DFT results

AlB5As6 (space group #6), biaxially strained by +3% in the (100) plane, cell otherwise fixed by GFN1-xTB (tight binding) -> computed smallest direct gap 0.458 eV
2H-CuAlO2 (space group P63/mmc), at 4 GPa by HSEsol -> computed smallest direct gap 3.849 eV
InAl2N3 (space group I-4m2) by r2SCAN -> computed smallest direct gap 2.229 eV
Sn4S5Se3 (space group #8) by PBE0@PBE -> computed smallest direct gap 1.888 eV [measured: SnS1.25Se0.75 (alloy, P-3m1): optical gap = 1.71 eV (300 K, piezoreflectance)]
indium monoselenide (InSe), free-standing 2D crystal by PBEsol -> computed smallest direct gap 1.417 eV
Pb2GaVO6 (space group #123), at the lattice parameters of Pb2GaNbO6 by vdW-DF-cx -> computed smallest direct gap 0.152 eV
Hf3TiO8 (space group #115), at the lattice parameters of Hf3ZrO8 by GW (G₀W₀@PBE) -> computed smallest direct gap 3.841 eV
orthorhombic tridymite (SiO2) (space group C2221), +1.5% uniaxial strain along [010] by HSE06+D3(BJ)-ATM -> computed smallest direct gap 7.345 eV [measured: unstrained SiO2 (P42/mnm): optical gap = 8.75 eV (single crystal, 290 K, optical absorption threshold)]
YAlN2 (space group #141) by HSE06@PBE -> computed smallest direct gap 2.302 eV
GaAlAs2 (space group #8), ε_[100] = +0.75%, uniaxial by HSE06@PBE -> computed smallest direct gap 1.783 eV
NbS2Br2, sheet by HSE06@PBE -> computed smallest direct gap 2.565 eV
MgZn6O7 (space group C2/m) by HSE06 -> computed smallest direct gap 3.026 eV